Computed values

Y2Ge2O7 (P2_1/c) by DFT (r2SCAN) -> volume 14.0 Å³/atom; vs expt.: Y2Ge2O7 (P41212): volume = 13.02 Å³/atom (diffraction)
Li4Ni3Fe3W2O16 (Cm) by r2SCAN+U -> theoretical band gap 0.54 eV
Ni2BiS (I4/mmm) by r2SCAN+rVV10 -> volume 16.7 Å³/atom
Ir3Si5 (P2_1/c) by G0W0@r2SCAN -> theoretical excess of the least direct gap over the band gap by G0W0, before the exciton 0.02 eV
KCuSn3 (I4mm) by DFT (r2SCAN) -> energy of formation -0.14 eV/atom
CoRu3 (P-6m2) by DFT (r2SCAN) -> density 11.62 g/cm³, energy above competing phases 108 meV/atom, cohesive energy 5.80 eV/atom, states at Fermi level 0.81 per eV per atom
Tl2BaSnTe4 (I-42m) by r2SCAN+rVV10 -> volume 35.1 Å³/atom
Tc2FeGe3 (Cmmm) by DFT (r2SCAN) -> energy of formation 0.00 eV/atom
Sc2Pd2In (P4_2/mnm) by DFT (r2SCAN) -> energy of formation -0.87 eV/atom
Pd5SbSe (P4/mmm) by DFT (r2SCAN) -> density 10.29 g/cm³, energy above competing phases 79 meV/atom, cohesive energy 3.93 eV/atom, states at Fermi level 0.67 per eV per atom
Rb4In2S5 (P-1), (001) slab by DFT (r2SCAN) (remark: on (001), next to In and S) -> barrier to splitting gaseous H2 in r2SCAN 1.045 eV, transition-state energy for splitting H2 in r2SCAN 1.04 eV, energy of H2's fragments side by side in r2SCAN -0.08 eV
Si2BP (I-42d), (112) slab by r2SCAN+rVV10 (remark: about 0.5 eV less on a face of like energy) -> semilocal electron affinity 4.83 eV, semilocal ionisation energy 5.34 eV
Mg2InSbN4 (Pc) by DFT (r2SCAN) -> binding energy of a hydrogen-like donor 31.8 meV, orbital radius of a hydrogen-like donor 23.9 Å, static permittivity that screens a point charge 9.5
MgZnS2 (Pna2_1) by RPBE -> adsorption energy of H by RPBE 1.79 eV
β-GaS by hybrid DFT (HSE06) -> theoretical band gap 2.25 eV; vs expt.: band gap = 2.5 eV
Th4Pd15Zn (P4/mmm), boron interstitial by DFT (r2SCAN) -> binding energy of one added B atom 0.34 eV, volume that one added B atom takes up 9.0 Å³, change of the cell's net moment with one B atom added 0.00 μB
IrCuAl2 (Cmme), neutral vacant copper site, copper chemical potential at its upper limit by DFT (r2SCAN) -> defect formation energy 0.50 eV
Mg2HfO4 (C2/m) by DFT (r2SCAN) -> net moment 0.00 μB/atom
B2 ScIr (Pm-3m), (211) surface by DFT (PBEsol) -> surface energy 2.30 J/m2
Cs3Mn2Br7 (I4/mmm) by r2SCAN+rVV10 -> net moment 0.00 μB/atom
CoP3 (Im-3) by hybrid DFT (HSE06) -> theoretical band gap 0.19 eV; vs expt.: band gap = 0.43 eV (skutterudite, 298 K)
BiAsSe3 (R3m) by hybrid DFT (HSE06) -> theoretical least direct gap 0.59 eV, theoretical band gap with spin-orbit coupling 0.28 eV
MgZnNiTi3O9 (P3) by r2SCAN+U -> shear modulus 82 GPa, Young's modulus 214 GPa
Li13Ni9O22 (P-1), (10-1) slab by DFT (r2SCAN) -> surface energy 1.00 J/m2